Calculated properties

r2SCAN predicts that B3NP2 in Imm2 (+1.2% axial strain in the [001] direction) (remark: without LO-TO splitting) has a highest optical phonon frequency at Γ of 950 cm-1.
HSE06 predicts that WAs2 in C2/m (+1% uniaxial strain along [010]) has a volume per atom of 16.8 Å³/atom.
PBEsol predicts that Ir2RhAl3 in Cmmm (+1% (001) biaxial strain) has a computed E_g of 0.00 eV.
PBEsol predicts that Ti2VMo2 in R-3m has a volume per atom of 15.0 Å³/atom.
r2SCAN gives Ba3SrZn2S6 in Cm a conduction-band effective mass of 0.51 m_e.
In experiments on unstrained HfO2 (phase not stated), the refractive index is 2.08 (at 480 nm). HSE06+BSE gives anatase hafnium(IV) oxide (+2% axial strain in the [001] direction) an E_b (lowest direct exciton) of 0.593 eV, a spectral position of the lowest-energy bright exciton of 5.856 eV and an index of refraction at 589 nm (excitons included) of 2.070.
MACE-MPA-0 (machine-learned potential) gives MgBiAsO4 in Cm (remark: doubtful: the cell and its end members may not have kept one structure) a MgBi2O4–MgAs2O4 mixing energy (C2/m endmembers as reference) of 20.34 meV/atom.
HSE06 predicts that Pb4CGe3 in P-4m2 (+3% (001) biaxial strain) has a computed E_g of 0.00 eV.
LDA predicts that Pd2InAl in P4/mmm (remark: doubtful) has an average v_F of 8.691 10⁵ m/s.
HSE12 gives In3Al4P4Bi3 in R3m a volume per atom of 27.5 Å³/atom.
Measurements on unstrained Pt2Si (I4/mmm) find a volume of 15.49 Å³/atom (diffraction). PBEsol gives Pt2Si (diplatinum silicide) in I4/mmm (+2% axial strain in the [001] direction) a volume per atom of 15.4 Å³/atom.
PBEsol predicts that LiZnPO4 (lithium zinc orthophosphate) in I-4 has a C13 of 59.62 GPa, a C33 of 93.83 GPa, a C44 of 41.19 GPa, a VRH Poisson's ratio of 0.313, a polycrystalline longitudinal elastic wave velocity v_l of 5.597 km s⁻¹ and a shear sound speed (polycrystalline) of 2.920 km s⁻¹.
PET-OMAD-S (machine-learned potential) predicts that Pb4CdSTe4 in R-3m has a shear modulus (VRH average) of 16.56 GPa, a VRH Young's modulus of 44.24 GPa, a C11 of 64.34 GPa, a C12 of 31.19 GPa, a C13 of 38.49 GPa and a C33 of 58.24 GPa.
SOGGA11 predicts that TiNb6In in Pm-3 has a volume per atom of 18.5 Å³/atom.
MS-PBEl gives ZrSn3O8 in I-42m a computed E_g of 2.02 eV.
Experimentally, BaWO4 (I41/a) has a refractive index of 1.84. HSE06+BSE predicts that scheelite-type BaWO4 in I41/a has an E_b (lowest direct exciton) of 2.081 eV, a spectral position of the lowest-energy bright exciton of 4.723 eV and an index of refraction at 589 nm (excitons included) of 1.915.
r2SCAN gives Mo2Si3C5 in R3m (-1.5% axial strain in the [0001] direction) a computed E_g of 0.00 eV.
r2SCAN gives PbGe in P3m1 a DOS within ~0.2 eV of E_F of 0.147 states/eV per atom.
r2SCAN gives HfZnCuAl in F-43m a crystallographic density D_x of 9.088 g/cm³, a mean nearest-neighbour distance of 2.707 Å, a lattice parameter a of 6.252 Å and a mean distance d_avg of the 8 nearest atoms from the Zn site of 2.707 Å.
HSE06 gives MgRu2Ge2 in I4/mmm a volume per atom of 16.8 Å³/atom.
r2SCAN predicts that LaMoN3 in Pmc21 (+1.6% axial strain in the [010] direction) has a lattice parameter a of 3.833 Å, a lattice parameter b of 5.847 Å, a c of 6.071 Å, a crystallographic density D_x of 6.759 g/cm³, a mean nearest-neighbour distance of 1.971 Å and a minimum first-shell distance around Mo of 1.784 Å.
SOGGA gives YNiHgSi2 in I-4m2 (remark: without LO-TO splitting) a highest optical phonon frequency at Γ of 490 cm-1.
PBEsol on HSE06 bands+SOC predicts that ZnGeO3 (zinc metagermanate) in Amm2 (+2% axial strain in the [010] direction) has a 300 K electron mobility averaged over x, y and z of 136.7 cm²/(V s), an electron mobility parallel to the applied stress at 300 K of 128.7 cm²/(V s) and an electron mobility μ_e at 300 K averaged over directions normal to the stress axis of 140.6 cm²/(V s).
rev-vdW-DF2 predicts that InGeBiS in P3m1 (remark: without LO-TO splitting) has a highest optical phonon frequency at Γ of 238 cm-1.
r2SCAN gives Sn3Ge3S3Te2Se in Cm a harmonic mean of the directional hole effective masses of 0.314 m_e, a highest Γ-point phonon frequency of the simulation cell of 223.1 cm-1 and a SnGeSTe–SnGeSSe mixing energy (R3m endmembers as reference) of 0.084 meV/atom.
LDA predicts that SrAuSi in I-4m2 has a DOS within ~0.2 eV of E_F of 0.556 states/eV per atom.
PBEsol gives Sr4Po3S in Pm-3m a relative permittivity ε_r (electronic contribution, averaged over directions) of 6.622, an isotropically averaged refractive index n(λ → ∞) of 2.573 and a refractive index difference n_e − n_o of 0.000.
LDA gives CdSb2 in Pna21 a conduction-band effective mass of 0.10 m_e.
rVV10 predicts that AsFCl2 in Cm has a conduction-band effective mass of 0.92 m_e.
HSE06 predicts that Mn2CSb in P63/mmc (remark: doubtful) has a heat of formation of 0.27 eV atom⁻¹.
LDA gives ZrTiN2 in Pmma a DOS within ~0.2 eV of E_F of 0.345 states/eV per atom.
EAM (force field) gives Pt4Au in R-3m (remark: without LO-TO splitting) a highest optical phonon frequency at Γ of 155 cm-1.